DFT results

With DFT-PBEsol, we obtain for a nanosheet of ScAsSe2Te (on the lattice of ScSbSe2Te) a calculated smallest direct gap of 0.314 eV.

With DFT-PBEsol, we obtain for a nanosheet of zinc gallium selenide (ZnGa2Se4) (on the lattice of ZnGa2S4) a mean distance to the nearest neighbour of 2.377 Å, a height between the outermost atoms of 9.791 Å and a mean distance from the Se site to its first shell of neighbours of 2.451 Å.

With MACE-MPA-0 (machine-learned potential), we obtain for AuPb2Sn2 (space group Ccc2) (+2% biaxial strain in the (001) plane) a volume of 28.6 Å³ per atom.

When ZnS (P63mc) is measured, the volume is 19.76 Å³/atom (10-layer polytype, diffraction). Calculations on 10H-zinc sulphide (started as P63mc (form 1)) with PET-OMat-S+D3(BJ) (machine-learned potential) yield a volume of 19.5 Å³ per atom.